| Formula | Symmetry | Case | Theory | Remark | Result | experiment |
|---|---|---|---|---|---|---|
| Sb2RuFeO6 | C2/m | at 20 GPa | PBE | - | V/N 11 Å3/atom | - |
| Ni2GaAs | Pmc21 | +2% biaxial strain in the (001) plane | PBEsol | - | lattice parameter a 3.591 Å; lattice constant b 5.794 Å; lattice parameter c 5.169 Å; mass per unit volume 8.093 g cm⁻³; average nearest-neighbor distance ⟨dNN⟩ 2.338 Å; shortest Ga nearest-neighbour distance 2.374 Å | - |
| LiBrF | I4/mmm | - | B3LYP | - | theoretical band gap 1.9 eV | - |
| FePt2Ni | P4/mmm | - | WC | - | density of electronic states g(E) within roughly 0.2 eV on either side of the Fermi level 1.165 states/eV per atom; average vF 3.314 10⁵ m/s; electron spin polarization in an energy window around EF -27.83 %; maximum atom-resolved spin moment 2.822 Bohr magnetons | - |
| InGaS3 | Cm | - | LDA | - | V/N 20 Å3/atom | - |
| In4PAs2Sb | Amm2 | - | PBEsol | - | V/N 29 Å3/atom | - |
| Cd4S3Te | P3m1 | - | PBEsol | - | V/N 27 Å3/atom | - |
| ZrSiC2 | R3m | - | LDA (VWN) | - | hole effective mass (harmonic mean over directions) 0.747 m_e | - |
| Ruddlesden-Popper Sr2ZrO4 | I4/mmm | -1.6% uniaxial strain along [001] | WC | - | V/N 15 Å3/atom | - |
| InCuAl2O4 | P-6m2 | - | r²SCAN | without LO-TO splitting | ω_max(Γ) 822 cm^-1 | - |
| α-quartz silicon dioxide | P3221 | +3% uniaxial strain along [1-100] | HSE06 | - | theoretical band gap 7.5 eV | unstrained SiO2 (quartz, P3121): band gap = 9.0 eV (approximate) |
| CoNiGeSi | P4mm | - | SevenNet-0 (machine-learned potential) | - | frequency of the lowest Γ-point optical mode (negative values denote imaginary frequencies) 132.7 cm^-1 | - |
| cubic STO | - | at 8 GPa | PBE | - | lattice parameter a 3.885 Å; mass per unit volume 5.196 g cm⁻³; average nearest-neighbor distance ⟨dNN⟩ 2.103 Å; shortest O nearest-neighbour distance 1.943 Å; longest O–X distance (X = first-shell neighbor) 1.943 Å; volumetric strain -4.209 % | SrTiO3 (Pm-3m) at ambient pressure: a = 3.905 Å (diffraction); SrTiO3 (tausonite, cubic perovskite, Pm-3m) at ambient pressure: density = 5.12 g/cm³ |
| NbAl | Cmmm | - | PBEsol | without LO-TO splitting | ω_max(Γ) 321 cm^-1 | - |
| HfS3 (hafnium trisulfide) | - | freestanding sheet | HSE06 | - | IP 6.5 eV | - |
| Li4CoF7 | F-43m | +1.5% biaxial strain in the (001) plane | PBE | - | V/N 12 Å3/atom | - |
| ScAlO3 (scandium aluminate) | R3 | - | HSE06 | - | theoretical minimum direct band gap 6.483 eV | - |
| GeSiCSn | Cm | +1.5% uniaxial strain along [001], other dimensions held | PBE | - | density of electronic states g(E) within roughly 0.2 eV on either side of the Fermi level 0.283 states/eV per atom | - |
| SrRuO3 (SRO) | I4/mcm | +1.5% biaxial strain in the (110) plane, other dimensions held | r²SCAN | - | density of electronic states g(E) within roughly 0.2 eV on either side of the Fermi level 0.278 states/eV per atom; electron spin polarization in an energy window around EF -77.56 %; maximum atom-resolved spin moment 1.464 Bohr magnetons; average in-plane normal stress (+ tensile, − compressive) 6.241 GPa | unstrained SrRuO3 (perovskite, Pnma): ordered moment = 1.4 μB (for Ru, neutron diffraction) |
| Pb2AlTaO6 | P4/mmm | - | PBEsol | - | hole effective mass (harmonic mean over directions) 0.489 m_e | - |
| B6P (boron subphosphide) | R-3m | - | GLLB-SC | - | hole effective mass (harmonic mean over directions) 0.603 m_e | - |
| Ni3Pt | Pm-3m | on the lattice of Ni3Fe | PBE | - | density of electronic states g(E) within roughly 0.2 eV on either side of the Fermi level 1.513 states/eV per atom; electron spin polarization in an energy window around EF -55.09 %; maximum atom-resolved spin moment 0.578 Bohr magnetons | - |
| Y3ScCu4 | Im-3m | -1% biaxial strain in the (111) plane | PBE | - | density of electronic states g(E) within roughly 0.2 eV on either side of the Fermi level 0.652 states/eV per atom; E_strain 1.757 meV atom⁻¹; average in-plane normal stress (+ tensile, − compressive) -1.422 GPa | - |
| Nb3SnSe2S6 | - | freestanding sheet | WC | doubtful | density of electronic states g(E) within roughly 0.2 eV on either side of the Fermi level 0.452 states/eV per atom | - |